| Formula | Space group | Case | Functional | Remark | Result | measured |
|---|---|---|---|---|---|---|
| CaPdNiP$_{2}$ | F222, orthorhombic | - | HISS | - | computed electronic band gap 0.00 eV | - |
| WNi$_{3}$Zn$_{2}$ | P4/mmm, tetragonal | - | PET-OMat-S (machine-learned potential) | without LO-TO splitting | ω$_{max}$(Γ) 247 cm^-1 | - |
| ordered Sc$_{0.5}$Ga$_{0.5}$N | P2/m, monoclinic | -1.2% biaxial strain in the (100) plane | DFT (PBEsol) | - | lowest optical phonon frequency at Γ (imaginary shown as negative) 110.8 cm^-1 | - |
| Na3MnH6 | R-3 | -3.6% equibiaxial strain in (11-20) | DFT (PBEsol) | - | lowest optical phonon frequency at Γ (imaginary shown as negative) 102.6 cm^-1 | - |
| Rb2NaLi3H6 | C2 | - | r2SCAN meta-GGA | - | Na–neighbour distance averaged over the 5 closest atoms 2.222 Å; Li–neighbour distance averaged over the 5 closest atoms 2.066 Å | - |
| ordered InSe$_{2.5}$S$_{0.5}$ | P1, triclinic | - | HLE17 | doubtful | hole effective mass m$_{h}$* harmonically averaged over directions 1.232 m_0 | - |
| KCoO$_{2}$ | P4/nmm, tetragonal | -1% biaxial strain in the (001) plane | HSE06 hybrid DFT | not the ground state; without LO-TO splitting | ω$_{max}$(Γ) 809 cm^-1 | - |
| TiMnRhSn | F-43m, cubic | on the lattice of TiMnRhGe | optB88-vdW | - | lowest optical phonon frequency at Γ (imaginary shown as negative) 246.2 cm^-1 | - |
| BGaAl$_{3}$As$_{5}$ | Imm2, orthorhombic | - | r2SCAN meta-GGA | - | ΔH$_{f}$ -0.36 eV per atom | - |
| InGa$_{6}$P$_{5}$As$_{2}$ | R3m, rhombohedral | - | DFT (PBEsol) | - | C$_{33}$ 160.0 GPa; C$_{44}$ 39.46 GPa; Voigt-Reuss-Hill Poisson ratio ν$_{VRH}$ 0.252; hardness (Vickers, empirical estimate) 6.864 GPa; longitudinal acoustic velocity (polycrystalline average) 5.448 km/s; shear sound speed (polycrystalline) 3.138 km/s | - |
| ZrIrCoAl | F-43m, cubic | -1.2% biaxial strain in the (001) plane | r2SCAN meta-GGA | - | lowest optical phonon frequency at Γ (imaginary shown as negative) 165.1 cm^-1 | - |
| Sr2SF2 | I4/mmm | - | DFT (PBEsol) | - | computed electronic band gap 3.50 eV | - |
| ordered Ga$_{0.875}$Al$_{0.125}$S | P3m1, trigonal | - | rVV10 | - | lowest optical phonon frequency at Γ (imaginary shown as negative) 15.34 cm^-1 | - |
| HfRhPtZn | I-4m2, tetragonal | - | HSE06 hybrid DFT | without LO-TO splitting | ω$_{max}$(Γ) 190 cm^-1 | - |
| Hf$_{2}$TiZr$_{6}$Ag$_{3}$ | Cmmm, orthorhombic | - | mBEEF | - | average volume per atom 20.6 Å³ per atom | - |
| TiHg$_{2}$Cu$_{3}$ | P-3m1, trigonal | - | DFT-LDA | - | DOS near E$_{F}$ (about ±0.2 eV) 0.656 states/eV per atom | - |
| Zr$_{6}$CB$_{5}$ | P4/mmm, tetragonal | - | DFT (PBEsol) | - | compression modulus 178 GPa | - |
| Y2Sc2AlN5 | R3m | - | r²SCAN+rVV10 | - | computed lowest direct bandgap 1.405 eV | - |
| Zr$_{4}$MgSiC$_{2}$ | P-6m2, hexagonal | - | DFT-LDA | - | DOS near E$_{F}$ (about ±0.2 eV) 0.597 states/eV per atom | - |
| LuWO4 | P2/c | at 20 GPa | HSEsol | doubtful: the run may have ended in a false, metastable or unconverged electronic or spin state | computed electronic band gap 0.00 eV | - |
| BaTiSe$_{3}$ | P4mm, tetragonal | - | DFT (PBEsol) | - | average volume per atom 24.9 Å³ per atom | - |
| GeSi$_{6}$C$_{7}$ | R3m, rhombohedral | - | DFT (PBEsol) | - | electron effective mass 0.41 m_0 | - |
| tetragonal SiS$_{2}$ | I-42d, tetragonal | - | DFT-LDA | - | average volume per atom 20.7 Å³ per atom | volume 21.34 Å³/atom (diffraction) |
| RbPbSbBr$_{4}$Cl$_{2}$ | C2, monoclinic | - | revTPSS | doubtful | hole effective mass m$_{h}$* harmonically averaged over directions 3.946 m_0 | - |